First-principles data

Task: estimate the HSE06 result for BaCu<sub>2</sub>SnSe<sub>4</sub> (space group Ama2, no. 40).
Answer: calculated minimum direct energy gap 1.57 eV
Experiment gives BaCu2SnSe4 (Ama2) a band gap of 1.72 eV (powder).

Task: estimate the HSE06 result for Na(HF)2F·H2O (space group Cc).
Answer: calculated minimum direct energy gap 8.05 eV

Q: What does r²SCANh give for SrTaO<sub>2</sub>N (space group Pmc2<sub>1</sub>, no. 26)?
A: The calculated minimum direct energy gap is 2.32 eV, the bandgap calculated with spin–orbit coupling (SOC) is 2.22 eV, the ρ is 7.94 g/cc and the formation energy ΔE<sub>cp</sub> relative to the most competing phases is -37 meV/atom.
As measured, SrTaO2N (I4/mcm) has a band gap of 2.1 eV and an optical gap of 2.1 eV (powder, diffuse reflectance onset).

Q: What does HSE06 give for PtO2 (space group C2/m)?
A: The calculated minimum direct energy gap is 2.29 eV.

Task: estimate the HSE06 result for BaPb<sub>2</sub>Cl<sub>6</sub> (space group P3, no. 143).
Answer: calculated minimum direct energy gap 4.65 eV

Task: estimate the HSE06 result for NaBiO<sub>2</sub> (space group Cc, no. 9).
Answer: calculated minimum direct energy gap 2.03 eV

Task: estimate the HSE06 result for PbHfF<sub>6</sub> (space group Fm-3m, no. 225).
Answer: calculated minimum direct energy gap 7.12 eV, ρ 4.62 g/cc and formation energy ΔE<sub>cp</sub> relative to the most competing phases -28 meV/atom

Task: estimate the HSE06 result for ZrBrCl (space group R3m, no. 160).
Answer: calculated minimum direct energy gap 2.00 eV